{"compound": "KGaO₂", "space_group": "I-42d, #122", "method": "r2SCAN+rVV10", "mean atomic volume [Å³ per atom]": 14.8, "lab value": "KGaO2 (Pbca): volume = 15.07 Å³/atom (diffraction)"}
{"compound": "La5Nd3O12", "space_group": "P3m1", "method": "r2SCAN for the defects, against the other code's G0W0 band edges", "p-type doping limit above the G0W0 VBM [eV]": 1.49}
{"compound": "Ti₈Ru₁₃Ge₇", "space_group": "R3m, #160", "method": "r2SCAN", "ρ [g cm⁻³]": 9.41, "formation energy with respect to competing phases [meV/atom]": 37, "energy of cohesion [eV atom⁻¹]": 5.96, "density of states at the Fermi level [per eV per atom]": 0.10}
{"compound": "(102) Sr₃Fe₂TiO₈ surface", "space_group": "P4/mmm, #123", "method": "r2SCAN+U", "surface energy [J/m2]": 1.08}